Simulation summary

crystal & space group & system & theory & remark & result & experiment \\
\hline
AlGaInAs$_{3}$ & #186 & (10-10) facet, thickness t = 3.5 Å & MACE-MPA-0 (machine-learned potential) & - & surface energy 0.45 J/m2 & - \\
ordered In$_{0.25}$Ga$_{0.75}$N & #215 & Eu$_\text{In}$ center, 1/4 substitution & SevenNet-l3i5 (machine-learned potential) & - & substitution energy -0.26 eV & - \\
WTaS$_{4}$ & #187 & Cl$_\text{S}$ center (next to 3 Ta), 1/16 substitution & PBE+D3(BJ) & - & density of states within about 0.4 eV of the Fermi level 0.248 states/eV per atom & - \\
Ge$_{2}$BiSbTe$_{5}$ & #8 & neutral Sb$_\text{Bi}$ center, 36-site supercell, all Δμ = 0 relative to the elemental phases & r2SCAN+rVV10 & doubtful: it includes the strain energy of another functional's geometry & formation energy 0.19 eV & - \\
HfZrO4 & Pc & (010) surface, 10.1 Å film & DFT-LDA & - & ionization potential 7.21 eV & - \\
Y2Sc2Si3 & P-6m2 & neutral Y vacancy (3-fold site), 28-atom cell, from the pure elements & r2SCAN meta-GGA & doubtful: it includes the strain energy of another functional's geometry & formation energy 3.74 eV & - \\
ordered LiCl$_{0.5}$Br$_{0.5}$ & #156 & neutral V$_\text{Cl}$ center, 36 atoms/cell & DFT (PBEsol) & - & calculated widest gap near the Fermi level 3.328 eV; calculated gap between filled and empty levels 0.807 eV & - \\
Al$_{5}$GaN$_{4}$As$_{2}$ & #156 & C$_\text{N}$ center (site 1 of 4), 1/16 substitution & DFT (PBE) & - & density of states within about 0.4 eV of the Fermi level 0.107 states/eV per atom & - \\
MoO3-II & P21/m & W substituting for Mo, 1 in 8 & HSE06@PBE & - & calculated widest gap near the Fermi level 3.251 eV; calculated gap between filled and empty levels 3.251 eV & undoped MoO3 (Pnma): band gap = 2.9 eV (direct) \\
H$_{2}$MnO$_{2}$ & - & neutral V$_\text{O}$ center in a sheet, 35 atoms/cell & DFT (PBEsol) & not the ground state & net spin moment of the cell 35 μB; largest spin moment on one atom 4.495 μB & - \\
GaAl2N3 & Cmc21 & (100) surface, 9.4 Å film & DFT (PBEsol) & - & surface energy 2.43 J/m2 & - \\
Pt & #225 & - & WC & - & density of states within about 0.2 eV of the Fermi level 1.797 states/eV per atom; mean Fermi velocity 4.316 10⁵ m/s & - \\
ordered Zr$_{0.25}$Hf$_{0.75}$N & #12 & - & DFT (PBE) & - & formation energy -1.89 eV/atom & - \\
NbHfCN & #160 & neutral V$_\text{N}$ center, 28 atoms/cell & r2SCAN meta-GGA & - & mean outward shift of the defect site's first shell of neighbours 0.057 Å; largest shift of a host atom 0.078 Å & - \\
TiVCo2Si2 & Pmn21 & (100) surface, 7.2 Å film & DFT (PBE) & - & surface energy 2.78 J/m2 & - \\
InCuSe$_{2}$ & #31 & (100) facet, thickness t = 8.3 Å & PBE+D3 & - & electron affinity 4.28 eV & InCuSe2 (chalcopyrite, I-42d): electron affinity = 4.48 eV \\
2H-AlN & - & (10-10) facet, thickness t = 5.4 Å & HSE06 hybrid DFT & - & electron affinity 2.77 eV & AlN (wurtzite, P63mc): electron affinity = 1.9 eV (298 K) \\
GaIn$_{2}$AlPAs$_{3}$ & #6 & - & RPBE+D3 & doubtful: it includes the strain energy of another functional's geometry & energy of mixing from In3GaPAs3 and Al3GaPAs3 in the Pm structure 6.115 meV/atom & - \\
Si$_{2}$CGe & #115 & neutral Si$_\text{Ge}$ center, -1% biaxial strain in the (001) plane of the ordered structure, 32-atom supercell & DFT (PBE) & - & density of states within about 0.4 eV of the Fermi level 0.187 states/eV per atom & - \\
SnTi$_{5}$N$_{6}$ & #12 & - & DFT (PBEsol) & - & density of states within about 0.4 eV of the Fermi level 0.460 states/eV per atom & - \\
SnSb2Se2Te2 & R3m & sheet, 2 layers & vdW-DF-cx & - & cleavage energy 0.51 J/m2 & - \\
Bi$_{4}$AsTe$_{4}$I & #12 & (010) facet, thickness t = 4.3 Å & DFT (PBE) & - & mean distance to the nearest neighbour 2.920 Å; distance between the film's outermost nuclei 8.356 Å; shortest distance between two atoms 2.846 Å & - \\
SnPb$_{4}$S$_{5}$ & #139 & - & HSEsol & - & calculated band gap 0.41 eV & Pb0.8Sn0.2S (alloy, Pnma): band gap = 1.22 eV (295 K, diffuse reflectance) \\
SnMnO$_{4}$ & #10 & neutral V$_\text{O}$ center (3-fold site), 24 atoms/cell & BLYP & - & net spin moment of the cell 12 μB; largest spin moment on one atom 2.856 μB & - \\